crystal; space group; system; method; bulk modulus B [GPa]; lab value
PbCdSnTe₃; P3m1; -; HSE06; 43; -
Y4OS3; Cmmm; -; MACE-MPA-0 (machine-learned potential); 97; -
HgAsAlSeTe3; P1; -; PBEsol; 25; -
LiNa₂CuO₂; I4/mmm; -; AM05; 51; -
Ca₂PdRh; Fm3̄m; -; PBEsol; 72; -
Y₄AgIn; P4/mmm; -; MACE-MPA-0 (machine-learned potential); 50; -
IrAgCu₂; P2/m; -; PET-OMat-S (machine-learned potential); 166; -
mercuric telluride; F4̄3m; at 4 GPa; PBEsol; 62; HgTe (F-43m) at ambient pressure: bulk modulus = 42.3 GPa